At the HSE06 level, CeMgInCl6 (P-31c) shows a calculated minimum direct band gap of 4.42 eV. At the HSE06 level, Sr(NH3)2I2 (C2/m) shows a calculated minimum direct band gap of 4.93 eV, a calculated band gap with SOC of 4.69 eV and a calculated minimum vertical band gap in the presence of SOC of 4.69 eV. According to r2SCAN, RbIO4 (I41/a) has a calculated minimum direct band gap of 3.28 eV and a calculated band gap with SOC of 3.27 eV. At the HSE06 level, potassium osmium bromide (KOsBr6) (R-3m) shows a calculated minimum direct band gap of 1.41 eV. At the HSE06 level, Rb2WO2F4 (C2/m) shows a calculated minimum direct band gap of 4.21 eV, a calculated band gap with SOC of 4.18 eV and a calculated minimum vertical band gap in the presence of SOC of 4.19 eV. At the HSE06 level, ZrTeS (P63mc) shows a calculated minimum direct band gap of 0.82 eV and a calculated band gap with SOC of 0.00 eV. Measurements on AgNbO3 (Pbcm) find a band gap of 2.8 eV (polycrystal, UV-vis absorption). Measurements on AgNbO3 (phase not stated) find a band gap of 2.9 eV. According to GW (G0W0 from r²SCAN), AgNbO3 (Cmcm) has a calculated minimum direct band gap of 2.43 eV, a Z_VBM of 0.74, a QP weight at the CBM of 0.78, a calculated band gap with SOC of 2.37 eV and a calculated minimum vertical band gap in the presence of SOC of 2.37 eV. According to HSE06, MgV3O(PO4)3 (P21/m) has a calculated minimum direct band gap of 2.47 eV.